Simulation summary

| Crystal | Space group | Case | Functional | Remark | Result | measured |
|---|---|---|---|---|---|---|
| SiGe | Pmm2 | - | SevenNet-l3i5 (machine-learned potential) | - | formation energy 0.00 eV/atom | - |
| AgAu | R-3m | - | DFT-PBE | - | density of states within about 0.4 eV of the Fermi level 0.284 states/eV per atom | - |
| Cd2ZnMg3Te6 | Cm | - | PBEsol+D3(BJ) | doubtful: it includes the strain energy of another functional's geometry | energy of mixing from MgCdTe2 and MgZnTe2 in the R3m structure -2.584 meV/atom | - |
| AlGaAsSb(11-20) | R3m | 12.6 Å thick layer | rSCAN | - | ionization energy 5.09 eV | - |
| Al6Ni5Pd | C2/m | - | BLYP | - | density of states within about 0.4 eV of the Fermi level 0.394 states/eV per atom | - |
| AuHf2 | I4/mmm | - | DFT-PBEsol | - | density of states within about 0.2 eV of the Fermi level 0.362 states/eV per atom; mean Fermi velocity 4.945 10⁵ m/s | - |
| AuYS2 | P3m1 | (11-20) surface, 11.0 Å film | PBEsol0 | doubtful: the cells may differ in a second way, such as a distortion that only some of them made, so their differences needn't come from the stated change | calculated smallest direct gap 2.345 eV | - |
| CuPt-type AlInP2(11-20) | - | 8.1 Å thick layer | HSE06@PBE | - | ionization energy 5.94 eV | - |
| antimony tritelluride | R-3m | atomically thin sheet, 1L | PBE+D3(BJ) | - | cleavage energy 0.48 J/m2 | - |
| NbSe2 | P63/mmc | sheet, 5 layers | DFT (r2SCAN) | - | calculated band gap 0.00 eV | bulk NbSe2 (P63/mmc): band gap = 0 eV (a metal, no gap) |
| Ir3CoMn4Si4 | Pm | - | DFT (LDA) | - | mean distance from Co to its 4 nearest neighbours 2.271 Å; mean distance from Ir to its 4 nearest neighbours 2.352 Å | - |
| GeSc2Se2Te2(100) | Imm2 | 8.4 Å thick layer | HSEsol | - | calculated smallest direct gap 1.039 eV | - |
| MgZnO2 | R3m | (11-20) surface, 4.8 Å film | r2SCAN+rVV10 | - | electron affinity 3.22 eV | - |
| NiFeB2(010) | Amm2 | 8.7 Å thick layer | WC | - | net magnetic moment 0.34 μB/atom | - |
| CoVSi | F-43m | - | DFT-PBE | - | calculated band gap 0.56 eV | - |
| Zn3Mg3S5Se | P3m1 | neutral Zn on the Mg site (site 3 of 3), 36-atom supercell | HSE06@PBE | - | calculated widest gap near the Fermi level 2.859 eV; calculated gap between filled and empty levels 2.859 eV | - |
| ZrHfSi2(010) | Pmc21 | 5.2 Å thick layer | DFT-PBEsol | - | mean distance to the nearest neighbour 2.546 Å; distance between the film's outermost nuclei 4.189 Å; shortest distance between two atoms 2.408 Å | - |
| Nb2BP | P63/mmc | (11-20) surface, 8.4 Å film | DFT-PBEsol | - | work function 4.13 eV | - |
| HZO | Pc | - | HSE06@PBE | - | calculated widest gap near the Fermi level 5.670 eV; calculated gap between filled and empty levels 5.670 eV | - |
| hexagonal Na3Bi | P63/mmc | (0001) surface, 9.6 Å film | HSEsol | - | calculated band gap 0.55 eV | Na3Bi (P63/mmc): band gap = 0.36 eV (film, 1 layer, 5 K, scanning tunnelling spectroscopy) |
| In4Ga4SSe7 | P3m1 | - | PBE+D3(BJ) | - | formation energy -0.51 eV/atom | - |
| NiFe5(11-20) | R-3m | 7.8 Å thick layer | DFT-PBE | - | density of states within about 0.2 eV of the Fermi level 1.083 states/eV per atom; spin polarisation near the Fermi level -56.40 %; largest spin moment on one atom 2.861 μB | - |
| MoWTe4 | P-6m2 | Sc-for-Mo substitution, substitution level 1/4 | rev-vdW-DF2 | doubtful: the moment doesn't fit the electron count, so bands are partly filled on this k-mesh | net spin moment of the cell 0.870 μB; largest spin moment on one atom 0.174 μB | - |
| Bi3SbTe6 | - | As substituting for Te (site 3 of 6) in a sheet, 1 in 12 | DFT-PBE | - | lattice constant a 4.334 Å; lattice constant b 7.621 Å; height between the outermost atoms 7.579 Å; mean distance from the doped site to its 6 nearest neighbours 3.119 Å; change in area per atom -1.415 % | - |